We ran rSCAN on MgAl2B6 in P6/mmm and found that its calculated VBM–CBM gap is 0.00 eV.
We ran r2SCAN meta-GGA on Co2Sn3Pb in Fmm2 and found that its V/N is 18.7 Å³/atom.
When MnCo2Sn3 in Cmmm (+2% biaxial strain in the (100) plane) is calculated with HSE06 hybrid DFT (remark: doubtful: it relaxed to a cell whose proportions differ from the given one's by over 8%), the V/N is 20.2 Å³/atom.
When TaPt₅ in #12 (+3% biaxial strain in the (001) plane) is calculated with DFT (PBEsol), the lowest zone-centre optic mode frequency (negative when imaginary) is 86.63 cm⁻¹.
When Hg₄At₃Br₅ in #8 is calculated with PET-MAD-S 1.6+D3(BJ) (machine-learned potential), the formation enthalpy is -0.60 eV per atom.
When Sc₂As in #129 is calculated with r2SCAN meta-GGA, the N(E) within ~0.2 eV of EF is 0.756 states/eV per atom, the direction-averaged Drude plasma frequency is 3.059 eV, the ωp (basal plane) is 3.632 eV, the ħω_p,c is 1.296 eV, the direction-averaged ρλ is 17.23 10⁻¹⁶ Ω m² and the bulk resistivity × MFP, basal plane is 12.26 10⁻¹⁶ Ω m².
We ran DFT (PBEsol) on SrCdSbH in #156 and found that its orientationally averaged effective hole mass (harmonic average) is 0.215 m0, its isotropic shear modulus μ (Hill approximation) is 24.90 GPa, its Young's modulus (Voigt–Reuss–Hill average) is 62.41 GPa, its single-crystal elastic constant C11 is 97.29 GPa and its single-crystal elastic constant C12 is 37.46 GPa.
When Li₂GeSe₂Te in #44 (+3% biaxial strain in the (001) plane) is calculated with r2SCAN meta-GGA, the calculated VBM–CBM gap is 1.17 eV.
When Ti₃Pt₂Si in #123 (on the lattice of Ti3Pt2Ga) is calculated with PET-OMat-S (machine-learned potential) (remark: without LO-TO splitting), the highest Γ-point phonon frequency is 313 cm⁻¹.
Experiment gives SiO2 (P3221) at ambient pressure a volume of 12.55 Å³/atom (diffraction). When SiO2 in R32 (at 10 GPa) is calculated with non-SCC DFTB (tight binding), the V/N is 12.9 Å³/atom.
We ran PET-OMat-S (machine-learned potential) on PtPdPb in #12 and found that its lowest zone-centre optic mode frequency (negative when imaginary) is 48.63 cm⁻¹.
We ran HSE06 hybrid DFT on CoS in #194 (on the lattice of TaS) and found that its calculated VBM–CBM gap is 0.00 eV.
When CdZn₃Se₂Te₂ in #6 (-3.6% biaxial strain in the (010) plane) is calculated with HSE06 hybrid DFT, the lowest zone-centre optic mode frequency (negative when imaginary) is 38.54 cm⁻¹.
We ran HSE06 hybrid DFT on W₃TiC₄ in #65 and found that its V/N is 10.1 Å³/atom.
We ran mBEEF on CaMg₅As₄ in #164 and found that its formation enthalpy is -0.88 eV per atom.
When Ta2MoCO2 in Pm is calculated with DFT (PBEsol), the V/N is 11.4 Å³/atom.